Calculated properties

r²SCAN run on Mg₅B₆O₂ [R3̄m, rhombohedral] finished: mean atomic volume = 10 Å³/atom
G0W0 from r2SCAN, before the exciton run on zinc-blende BeSe [F4̄3m, cubic] finished: calculated QP gap Eg (G₀W₀, no e–h interaction) = 4.28 eV
G0W0 from r2SCAN (with r2SCAN's spin-orbit coupling added) run on MoTeSe [Pm, monoclinic] finished: calculated Eg^dir (G0W0+SOC) = 1.39 eV, calculated minimum direct gap minus fundamental gap from G0W0 with spin-orbit coupling = 0.18 eV
r²SCAN run on HgSr₂Ge(111) surface [Fm3̄m, cubic] finished: surface energy σ = 0.6 J/m^2
r2SCAN+U run on CaMnAlF7 [P2/m] finished: maximum local magnetic moment = 4.19 Bohr magnetons, Js = 0.00 T, energetic preference for ferromagnetism over the lowest-lying alternative ordering = -2 meV per magnetic atom
r2SCAN+rVV10, from the optical spectrum run on BiY₄CaSe₄ [I4/m, tetragonal] finished: plasma frequency of the Drude term = 4.16 eV
r2SCAN+DMFT at 600 K run on BaSrCrWO6 [F-43m], double counting: following, bands: r2scan, kelvin: 600 finished: resistivity change with the assumed scattering rate scaled by 0.1 = 15 %, DMFT power factor in the paramagnetic state at 600 K = 0.4 μW/(cm K²), paramagnetic DMFT electronic thermal conductivity at 600 K = 3.6 W/(m·K)
r²SCAN run on ZnCrTe2 [I-42d], (110) surface finished: surface energy σ = 0.3 J/m^2
r²SCAN run on ScMn₃O₆ [P1, triclinic] finished: magnetic moment per atom = 0.2 μB per atom
anisotropic Eliashberg theory in PBEsol run on NiNb₄Zr₄ [C2/m, monoclinic] finished: Tc obtained by solving the anisotropic Eliashberg equations = 12.4 K
r2SCAN+rVV10 run on ordered Mg₀.₅Cd₀.₅Se₂ [P2₁/c, monoclinic] finished: mean atomic volume = 23 Å³/atom
GGA-PBEsol run on AgMg₃ [Pm3̄m, cubic] finished: ρ = 3.84 g/cm^3, formation energy with respect to competing phases = 50 meV per atom, total density of states (TDOS) at EF = 0.35 per eV per atom
r²SCAN run on NbAlMg₂O₆ [R3, rhombohedral] finished: enthalpy of formation = -3.0 eV/atom
GGA-PBEsol run on W₆BeO₁₂ [R3, rhombohedral] finished: mean atomic volume = 12 Å³/atom
HSE run on BiNiMgLi [F4̄3m, cubic] finished: mean atomic volume = 17 Å³/atom
Boltzmann equation in r2SCAN run on paracostibite CoSbS, temperature: 300 finished: Tr(κL)/3 at 300 K from DFT (r2SCAN) and the Boltzmann transport equation = 15.38 W/(m·K), minimum principal component of κph(300 K) from the BTE at the r²SCAN level = 12.69 W/(m·K), lattice thermal conductivity anisotropy ratio κ_max/κ_min at 300 K (BTE, r2SCAN) = 1.38, mean relative phonon linewidth at 300 K (BTE, r2SCAN) = 0.37 %, fraction of the phonon thermal conductivity carried by interband tunneling at 300 K (r2SCAN BTE) = 0.80 %; vs expt.: thermal conductivity = 7.86 W/(m K) (polycrystal, 98% dense, 300 K, laser flash with DSC heat capacity)
HSE run on MgGe4Te5 [I4] finished: calculated bandgap energy = 0.6 eV
r²SCAN run on Zn₁₂CuLa [Fm3̄c, cubic] finished: enthalpy of formation = -0.3 eV/atom
HSE run on Bi₂Y₅O₆F₉ [Cmc2₁, orthorhombic] finished: calculated smallest direct gap = 4.81 eV
r²SCAN run on NbZr₂C₃(101̄0) surface [P6₃/mmc, hexagonal] finished: surface energy σ = 2.3 J/m^2
r²SCAN run on GaAl2BO6 [Pnma] finished: incompressibility = 227 GPa
DD-r2SCANH with spin-orbit coupling run on IrSiSe [P21/c] finished: DD-r²SCANH Eg(min. direct) − Eg(fundamental) = 0.14 eV
r²SCAN run on CeTa3Se6 [P6322] finished: mean atomic volume = 24 Å³/atom
GGA-PBEsol run on OsRu₃Si₄(100) surface [Im3̄m, cubic] finished: WF = 4.6 eV
r2SCAN+rVV10 run on Cs₇O₂I₃ [Cmmm, orthorhombic] finished: magnetic moment per atom = 0.0 μB per atom
HSE run on LiVO3 [P21/c] finished: calculated smallest direct gap = 4.69 eV; vs expt.: LiVO3 (C2/c): band gap = 3.1 eV (powder, 295 K, diffuse reflectance)
r2SCAN+rVV10 run on AlGaGe₄As₂ [R3m, rhombohedral] finished: shear elastic modulus = 49 GPa, modulus of elasticity = 121 GPa
HSE run on ReWVS₆ [P6₃/m, hexagonal] finished: calculated smallest direct gap = 1.32 eV, calculated band gap with SOC = 1.28 eV
Boltzmann equation in r2SCAN+U run on NiRuB₂O₆ [R3̄, rhombohedral], temperature: 300 (remark: without scattering by spins) finished: r2SCAN+U direction-averaged lattice thermal conductivity κL at 300 K = 17.7 W/(m·K), smallest principal value of the lattice thermal conductivity tensor at 300 K from the Boltzmann transport equation with r²SCAN+U = 14.53 W/(m·K), r2SCAN+U Boltzmann-transport phonon thermal conductivity anisotropy factor (highest/lowest direction) at T = 300 K = 1.33
r²SCAN run on WNbSi₄ [P4/mmm, tetragonal] finished: calculated bandgap energy = 0.0 eV
r²SCAN run on Be₄Sr₃BaSi₄ [P3̄m1, trigonal] finished: incompressibility = 57 GPa
HSE run on bixbyite In₂O₃ finished: calculated smallest direct gap = 2.60 eV, calculated band gap with SOC = 2.59 eV; vs expt.: band gap = 2.8 eV (cubic, direct), band gap = 2.9 eV (bixbyite)